| Formula | Symmetry | System | Theory | Electronic permittivity | experiment |
|---|---|---|---|---|---|
| LiMgVO4 | Cmcm, No. 63 | - | revPBE+D3 | 3.59 | - |
| α-copper(I) azide | - | - | r2SCAN | 5.41 | - |
| lead hafnate | Pbam, No. 55 | - | PBE+D3 | 6.08 | - |
| tetragonal terbium phosphate | - | - | revPBE | 3.26 | - |
| corundum-type Mg4Ta2O9 | - | - | PBE | 3.82 | - |
| BeAlSiO4(OH) | P21/c | - | r2SCAN | 2.74 | - |
| rock-salt CaSe | Fm-3m | - | PBE | 5.62 | electronic permittivity 5.04 (rock-salt) |
| EuWO4 | I41/a | - | HSEsol | 4.02 | electronic permittivity 3.24 (scheelite type) |
| zinc telluride | - | - | PBEsol | 9.07 | electronic permittivity 7.3 (cubic, 300 K) |
| cubic sodium chlorate | - | - | HSE06+D3 | 2.26 | electronic permittivity 2.26 (square of refractive index, labelled sodium D line) |
| monazite lanthanum phosphate | - | - | r2SCAN | 3.34 | - |
| langasite-type STGS | - | - | BLYP | 3.37 | - |
| alpha-tin monosulfide | Pnma, No. 62 | lattice parameters and atomic positions from r2SCAN+rVV10 | r2SCAN | 12.5 | electronic permittivity 19 (single crystal, along b, 300 K, oscillator fit to polarised far-infrared reflectivity) |
| calcium gallate | Pna21, No. 33 | - | HSEsol | 3.15 | - |
| LiIO3 | P63 | - | PBE+D3 | 3.95 | electronic permittivity 3.61 (in the basal plane, measured optical dielectric tensor) |
| zinc selenide | - | r2SCAN-D4 optimized structure | r2SCAN | 6.39 | electronic permittivity 5.9 |